Computed values

crystal  symmetry  case  expt.  theory  remark  result
Ta3N5  Cmcm  (001) surface, 5.1 Å film  -  RPBE  -  computed band gap 0.75 eV
SnPtSe$_{4}$  C2/m, No. 12  freestanding sheet, 1-layer  -  rev-vdW-DF2  -  mean nearest-neighbour (NN) spacing 2.566 angstrom; distance between the outermost atomic planes 3.040 angstrom; lattice constant a 3.784 angstrom; b lattice parameter 6.540 angstrom
CdHgZnSe$_{3}$  Imm2, No. 44  neutral zinc vacancy (V$_{\mathrm{Zn}}$), 30-atom supercell  -  PBEsol  -  mean outward NN displacement Δr around the defect -0.093 angstrom; maximum host-atom displacement Δr$_{max}$ 0.119 angstrom
(001)-oriented Si$_{2}$C surface  Fd-3m, No. 227  film thickness 6.1 Å  -  PBE  -  electronic DOS in a window of about ±0.2 eV centered on the Fermi energy 0.355 states/eV per atom
Be$_{3}$ZnSTeSe$_{2}$  Cm, No. 8  -  -  r²SCAN+rVV10  -  directionally averaged hole effective mass (harmonic mean) 0.369 m0; G$_{Hill}$ 45.83 GPa; E$_{Hill}$ 114.2 GPa; highest Γ-point phonon frequency of the simulation cell 581.3 cm⁻¹; energy relative to the composition-weighted average of Be$_{3}$ZnSSe$_{3}$ and Be$_{3}$ZnSTe$_{3}$ in their R3m forms 22.86 meV per atom
ordered WS$_{0.5}$Se$_{1.5}$  C2/m, No. 12  freestanding sheet, 2-layer slab  -  r²SCAN+D3(BJ)  -  valence band maximum below the vacuum level 5.44 eV
Hf3ZrO8  P-42m  Ti substituting for Hf (site 2 of 2), 1 in 6  -  PBEsol  -  computed largest E$_{g}$ near the Fermi energy 3.492 eV; computed E$_{LUMO}$ − E$_{HOMO}$ 3.492 eV
Cd$_{8}$Zn$_{4}$Se$_{5}$S$_{3}$Te$_{4}$  P1, No. 1  -  -  Stillinger-Weber (force field)  -  G$_{Hill}$ 29.07 GPa; E$_{Hill}$ 74.60 GPa; highest Γ-point phonon frequency of the simulation cell 401.3 cm⁻¹; energy relative to the composition-weighted average of Cd$_{2}$ZnSe$_{2}$Te and Cd$_{2}$ZnS$_{2}$Te in their Cm forms 0.844 meV per atom
YTaO$_{4}$  P2$_{1}$/c, No. 14  -  YTaO4 (C2/c): optical gap 5.0 eV (single crystal, absorption edge from Tauc plots of polarized transmittance)  HSE06@PBE  -  computed smallest direct gap 4.653 eV
(010)-oriented TiCoSi surface  Pnma, No. 62  film thickness 7.3 Å  -  PBE  doubtful: it includes the strain energy of another functional's geometry  E$_{surf}$ 2.56 J m⁻²
In$_{3}$NPAs  P3m1, No. 156  neutral arsenic vacancy (V$_{\mathrm{As}}$), 24-atom supercell  -  r2SCAN  -  electronic DOS in a window of about ±0.4 eV centered on the Fermi energy 0.136 states/eV per atom
CdI2-type HfS$_{2}$  -  nitrogen-for-sulfur substitution (N$_{\mathrm{S}}$), 5.56% N doping, +3% biaxial strain in the (0001) plane  undoped HfS2 (P-3m1): band gap 1.96 eV (indirect)  optB88-vdW  -  computed largest E$_{g}$ near the Fermi energy 1.206 eV; computed E$_{LUMO}$ − E$_{HOMO}$ 0.000 eV
Na2SrGeS4  I-42m  -  Na2SrGeS4 (R3c): volume 23.15 Å³/atom (296 K, diffraction)  LDA  -  mean atomic volume 22.6 Å3/atom
WMoNb$_{2}$Ta$_{2}$P$_{6}$  Amm2, #38  -  -  PBEsol  -  electronic DOS in a window of about ±0.4 eV centered on the Fermi energy 0.338 states/eV per atom; energy relative to the composition-weighted average of TaNbMoP$_{3}$ and TaNbWP$_{3}$ in their Amm2 forms -0.342 meV per atom
SnSi7  Pm  neutral Si vacancy (site 5 of 14), 32-atom cell  -  WC  -  computed E$_{LUMO}$ − E$_{HOMO}$ 0.000 eV
WSSe  Pm  -  -  SevenNet-l3i5+D3(BJ) (machine-learned potential)  -  formation energy per atom -0.76 eV/atom
CoPtB  Fmmm  -  -  PET-OMat-S (machine-learned potential)  doubtful: it relaxed to a cell whose proportions differ from the given one's by over 8%  mean atomic volume 10.9 Å3/atom
LiSiNO  Pca21  (100) surface, 13.0 Å film  -  WC  -  electron affinity 2.40 eV
MgHg2S3  P3m1  (11-20) surface, 6.2 Å film  -  PBEsol+D3(BJ)  -  electron affinity 4.36 eV
alpha-GeTe  R3m, No. 160  -  GeTe (Fm-3m): volume 27.27 Å³/atom (diffraction)  PBEsol  -  mean atomic volume 26.0 Å3/atom
ordered Si$_{0.875}$Ge$_{0.125}$  R3, No. 146  -  -  r2SCAN  -  density 3.030 g cm⁻³; mean nearest-neighbour (NN) spacing 2.355 angstrom; lattice constant a 9.487 angstrom; cell length c 5.680 angstrom; mean Ge–neighbor distance (4 nearest neighbors) 2.433 angstrom; mean Si–neighbor distance (4 nearest neighbors) 2.382 angstrom
(100)-oriented AlTaO$_{4}$ surface  C2/m, No. 12  film thickness 11.6 Å  -  PBE  -  valence band maximum below the vacuum level 7.63 eV
NbWC2  P4/mmm  (110) surface, 6.6 Å film  -  optB86b-vdW  -  WF 4.25 eV
Y$_{3}$Ag$_{2}$  -  slab cut parallel to the (100) plane, roughly 8 Å in thickness, outermost Ag sites occupied by Au  -  LDA  -  computed band gap 0.00 eV